Simulation summary

AgRu [No. 59] by GGA-PBEsol -> density 11.65 g/cm³, mean distance to the nearest neighbour 2.677 Å
TlGaBi2 [No. 123] by GGA-PBEsol -> density of states within about 0.2 eV of the Fermi level 0.450 states/eV per atom
Sr4ZrCr3O12 [No. 65] by PBE+U -> lattice constant a 7.840 Å, lattice constant b 15.64 Å, lattice constant c 4.062 Å
Al2BiSb [P-4m2] by RPBE+D3 -> calculated band gap 0.45 eV
CuGaSSe [No. 9], +2.4% (100) biaxial strain, out-of-plane dimension fixed by PET-MAD-S 1.6 (machine-learned potential) -> energy relative to the unstrained cell 11.56 meV/atom, mean in-plane stress, positive in tension 3.653 GPa
BaHI [P4/nmm], +1.12% shear strain between [100] and [001] by LDA (remark: without LO-TO splitting) -> highest zone-center phonon frequency 818 cm⁻¹
Y2GeSiO7 [No. 12], -3% uniaxial deformation along [100] by GGA-PBEsol -> energy relative to the unstrained cell 4.129 meV/atom, uniaxial stress, positive in tension -3.106 GPa
ScTiCu2 [No. 123], -3.6% (001) biaxial strain, out-of-plane dimension fixed by r²SCAN -> density of states within about 0.2 eV of the Fermi level 0.773 states/eV per atom, mean Fermi velocity 3.107 10⁵ m/s, spin polarisation near the Fermi level 24.16 %, largest spin moment on one atom 0.477 μB
Ta2NbW2C5 [No. 166], biaxially strained by -1.5% in the (0001) plane by GGA-PBEsol -> volume 10.5 Å³ per atom
GeTiO4 [F-43m] by LDA (remark: doubtful) -> hole mass (harmonic mean over directions) 2.070 m_e
ordered Hf0.5Zr0.5C [No. 166] by GGA-PBEsol -> density of states within about 0.2 eV of the Fermi level 0.151 states/eV per atom, mean Fermi velocity 5.916 10⁵ m/s
InSn2N [No. 194] by GGA-PBE (remark: doubtful: the k-mesh, or the interpolation on it, may be too coarse) -> density of states within about 0.2 eV of the Fermi level 0.380 states/eV per atom
Sb2O3 [P-3m1] by GW (G0W0@PBE) -> calculated band gap 0.56 eV [experiment: Sb2O3 (phase not stated): band gap 4.2 eV]
Mn2IrCo [C2/m], at 7.5 GPa by GGA-PBEsol (remark: not the ground state) -> lattice constant a 8.276 Å, lattice constant b 2.542 Å, lattice constant c 4.289 Å, density 13.51 g/cm³, shortest distance from Ir to its first shell of neighbours 2.493 Å, longest distance from Ir to its first shell of neighbours 2.542 Å
orthorhombic SnSe [No. 62], [001]–[100] shear strain: +0.75% by LDA -> calculated smallest direct gap 0.656 eV [experiment: unstrained SnSe (Pnma): smallest direct gap 1.3 eV]
HfC [No. 194], same cell size and shape as HfN by rSCAN (remark: doubtful) -> mean Fermi velocity 4.848 10⁵ m/s
IrPt3Si4 [Pm], on the lattice of IrNi3Si4 by GGA-PBE -> mean distance to the nearest neighbour 2.354 Å, mean distance from the Pt site to its 10 nearest neighbours 2.550 Å
B1 PbS, initial structure: rock salt by GGA-PBE -> shear modulus (Hill average) 29.19 GPa, Young's modulus (Hill average) 73.60 GPa, elastic constant C11 125.8 GPa, elastic constant C12 14.00 GPa, elastic constant C44 18.31 GPa, Poisson's ratio (Hill average) 0.261 [experiment: shear modulus 34.3 GPa (treated as isotropic solid), Young's modulus 68.95 GPa (polycrystal, resonant ultrasound spectroscopy), C11 126.1 GPa (rock salt, 300 K), C12 29.8 GPa (cubic), C44 25 GPa (single crystal), Poisson's ratio 0.28 (galena, isotropic mean value for mineral)]
Mg2ScTaO6 [Pmm2] by GGA-PBE -> calculated smallest direct gap 2.826 eV
GeSb2O6 [No. 146] by GGA-PBEsol -> lowest optical phonon at the zone centre (negative if imaginary) 98.11 cm⁻¹
YAlO3 [No. 155] by GGA-PBE -> elastic constant C33 225.0 GPa, elastic constant C44 68.75 GPa, Poisson's ratio (Hill average) 0.312, longitudinal speed of sound in a polycrystal 7.586 km/s, transverse speed of sound in a polycrystal 3.963 km/s, elastic Debye temperature 582.4 K [experiment: YAlO3 (Pnma): longitudinal speed of sound 8.13 km/s (at room temperature, from the elastic moduli and density); YAlO3 (perovskite structure, Pnma): transverse speed of sound 4.57 km/s (polycrystal)]
MgSiN2 [No. 160], biaxially strained by -1.5% in the (0001) plane by GGA-PBE -> lattice constant a 3.052 Å, lattice constant c 16.06 Å, density 3.092 g/cm³, mean distance to the nearest neighbour 1.783 Å, shortest distance from Si to its first shell of neighbours 1.641 Å, longest distance from Si to its first shell of neighbours 1.641 Å [experiment: unstrained MgSiN2 (Pna21): density 3.12 g/cm³ (X-ray density, X-ray powder diffraction)]
ordered CdSiS1.5Te1.5 [No. 12] by LDA -> formation energy -0.24 eV per atom
MoSiC2 [No. 115], +3% (001) biaxial strain, out-of-plane dimension fixed by PET-OMat-S (machine-learned potential) -> energy relative to the unstrained cell 25.35 meV/atom, mean in-plane stress, positive in tension 10.80 GPa